Calculated properties

DFT (PBE) run on CaCo2P2 (I4/mmm), constrained to the LaCo2P2 lattice finished: resistivity times mean free path, ρλ (mean over directions) = 12.57 10⁻¹⁶ Ω m², resistivity times mean free path, ρλ (in the basal plane) = 10.65 10⁻¹⁶ Ω m², resistivity times mean free path, ρλ (along c) = 19.70 10⁻¹⁶ Ω m²
DFT (LDA) run on SiH (P-3m1), under biaxial strain of -3% in the (0001) plane finished: volume = 14.4 Å³ per atom; vs measured: unstrained SiH (P-3m1): volume 17.15 Å³/atom (diffraction)
PBE+D3(BJ) run on W2MoReTe8 (Pm), uniaxial strain ε = +1.6% along [100] finished: density of states within about 0.4 eV of the Fermi level = 0.372 states/eV per atom, energy relative to the unstrained cell = 2.699 meV/atom, uniaxial stress, positive in tension = 2.256 GPa
GW (G0W0@PBE) run on cubic zinc monosulfide finished: calculated smallest direct gap = 3.480 eV; vs measured: band gap 3.8 eV (zincblende, direct)
DFT (PBE) run on Ba2TiRuO6 (Fm-3m), +3% shear strain between [110] and [001] finished: density of states within about 0.2 eV of the Fermi level = 0.246 states/eV per atom, spin polarisation near the Fermi level = -85.45 %, largest spin moment on one atom = 1.347 μB, energy relative to the unstrained cell = 3.641 meV/atom, shear stress = 2.974 GPa
PBE+U run on Rb2CuV2O7 (Cc) finished: volume = 20.4 Å³ per atom
RPBE run on Ti3VO8 (P-4m2) finished: volume = 11.8 Å³ per atom
DFT (PBE) run on Sc2InN3 (C2/m) finished: volume = 12.0 Å³ per atom
PET-OMat-S (machine-learned potential) run on PdFeCo3Ni3 (P4mm) finished: volume = 11.5 Å³ per atom
rev-vdW-DF2 run on Sn2Ti2SSe7 (P3m1) finished: formation energy = -0.74 eV per atom
DFT (r2SCAN) run on Al8P3As5 (P2) finished: calculated smallest direct gap = 1.797 eV
DFT (LDA) run on ScB3N4 (Pmm2) finished: density of states within about 0.2 eV of the Fermi level = 0.150 states/eV per atom
vdW-DF-cx run on HgZn2Se3 (Immm), under 7.5 GPa pressure finished: density of states within about 0.2 eV of the Fermi level = 0.352 states/eV per atom
DFT (PBE) run on strontium titanium trioxide (SrTiO3) (P6_3/mmc), under biaxial strain of +1.2% in the (0001) plane finished: electron effective mass = 0.68 electron masses; vs measured: SrTiO3 (phase not stated): electron mass 5 m_e (1.4e+20 carriers per cm³, 0.3 to 4 K, density-of-states, all ellipsoids, n-type, electronic heat capacity)
HSE06@PBE run on ordered In0.5Ga0.5Se (P3m1) finished: calculated band gap = 1.15 eV
DFT (r2SCAN) run on K2NaCrF6 (Fm-3m) finished: largest spin moment on one atom = 2.860 μB